At the vdW-DF-cx level, MgCd2ZnTe4 (magnesium cadmium zinc telluride) [R3m, rhombohedral] (-0.75% biaxial strain in the (0001) plane) shows a calculated minimum direct energy gap of 0.955 eV.
At the sX-LDA level, M'-yttrium orthotantalate [P2/c, monoclinic] (+2.4% shear strain between [100] and [010]) shows a calculated minimum direct energy gap of 5.737 eV. Experimentally, unstrained YTaO4 (C2/c) has a band gap of 5.0 eV (transmittance).
At the PET-MAD-S 1.6 (machine-learned potential) level, Zr2GeAs3 [P-4m2, tetragonal] shows a c44 of 37.04 GPa, a νH of 0.270, a longitudinal wave speed cL in a polycrystal of 4.899 km/s, a transverse wave speed cT in a polycrystalline solid of 2.749 km/s and an elastic Debye temperature θD of 340.3 K.
According to r2SCAN+D3(BJ), C3H20N4S10 [Fmm2, orthorhombic] (at 0.5 GPa) has a unit-cell parameter a of 7.785 Å, a lattice constant b of 19.37 Å, a unit cell dimension c of 12.79 Å, a ρ of 1.490 g cm⁻³, an average nearest-neighbor distance ⟨dNN⟩ of 1.281 Å and a shortest center-to-vertex distance in the S coordination polyhedron of 1.369 Å.